DFT results

- TiMn4Al (F-43m), -3% biaxial strain in the (111) plane: r²SCAN unit-cell parameter a 6.555 Å, density 6.965 g/cm^3, average nearest-neighbor distance ⟨dNN⟩ 2.413 Å, d_min(Mn–first shell) 2.264 Å, longest Mn bond length in the first coordination shell 2.378 Å, perpendicular strain ε⊥ along the (111) normal 3.097 %
- Re4CrSi3 (I4/mcm): PBEsol volume per atom 13 Å³ per atom
- ordered RbTe0.75Se0.25 (Pm), +1.5% (001) biaxial strain: r²SCAN (remark: doubtful) electron band mass 0.91 m_e
- Fe6GaGe (P-6m2), -1% (0001) biaxial strain: PBEsol+DMFT calculated bandgap 0.0 eV
- Cs2NpCl6 (Fm-3m): PBEsol (remark: without LO-TO splitting) highest-frequency Γ mode without LO–TO splitting 299 cm⁻¹
- Lu3As2Se (P-3m1), at the lattice parameters of Sc3As2Se: PBEsol calculated bandgap 0.0 eV
- Rb2ScSbSe4 (P2/m): vdW-DF-cx enthalpy of formation -1.3 eV per atom
- BaMgCu (P4/nmm), (001) in-plane biaxial strain of +2%, no out-of-plane cell relaxation: r²SCAN (remark: doubtful) strain-induced change in total energy 3.329 meV atom⁻¹
- SnHfMoSe6 (P3m1): HSE06 calculated bandgap 0.0 eV
- Ta4Fe5Ge (P4/mmm), at the lattice parameters of V4Fe5Ge: MS-B86bl net spin moment 0.4 Bohr magnetons per atom
- O (P42/mnm): sX-LDA maximum site-projected spin moment 0.896 μB
- L12 FePt3 (Pm-3m): SCAN+rVV10 (remark: not the ground state) net spin moment 1.1 Bohr magnetons per atom [measured: Fe0.25Pt0.75 (alloy, Fm-3m): saturation moment per atom = 0.94 μB (4.2 K, magnetization)]
- CaMg2CrSe4 (Fmmm): MACE-MPA-0 (machine-learned potential) (remark: not the ground state) volume per atom 22 Å³ per atom
- FePt6Pd (P4/mmm): PBEsol+SOC net spin moment 0.5 Bohr magnetons per atom
- Cu3Sn (P63/mmc), +4.5% shear strain between [0001] and [11-20]: v2-sregTM density of states N(E) averaged over approximately EF ± 0.2 eV 0.287 states/eV per atom
- AuBiO2 (P21/m): rev-vdW-DF2 density 10.35 g/cm^3, average nearest-neighbor distance ⟨dNN⟩ 2.080 Å, unit-cell parameter a 6.469 Å, lattice parameter b 3.648 Å, cell length c 6.637 Å, lattice parameter β (conventional cell) 116.3 deg
- LaYO3 (R-3), -0.75% biaxial strain in the (11-20) plane: PET-MAD-S 1.6 (machine-learned potential) volume per atom 16 Å³ per atom
- NaAuC2 (P4/mmm), +2% (001) biaxial strain: SCAN+rVV10 volume per atom 18 Å³ per atom
- Sc5PtAg4 (P4/mmm): WC calculated bandgap 0.0 eV
- C4H4N2O3 (P-1), at 1.5 GPa: DD-r²SCANH calculated lowest direct band-gap energy E_dir 5.245 eV
- Ge3SbO4F3 (P1): PBEsol density 4.183 g/cm^3, average nearest-neighbor distance ⟨dNN⟩ 1.928 Å, unit-cell parameter a 3.992 Å, lattice parameter b 6.826 Å, cell length c 7.673 Å, mean distance between the antimony site and the 4 closest atoms 1.955 Å
- W4V3 (R-3m): PBEsol (remark: without LO-TO splitting) highest-frequency Γ mode without LO–TO splitting 288 cm⁻¹
- KUCuTe3 (Cmcm): LDA volume per atom 29 Å³ per atom
- CuInSn2O6 (R3): MVS density of states N(E) averaged over approximately EF ± 0.2 eV 0.720 states/eV per atom